Computed values

## Zn4Ga5Al3O16 (Pmma), (110)-oriented surface
r²SCAN results
surface energy γ: 1.5 J/m^2

## ordered SnSe0.75S0.25 (Pm)
HSE06 results
computed minimum direct energy gap: 1.35 eV
expt.: SnSe0.75S0.25 (alloy, Pnma): band gap 0.94 eV (300 K)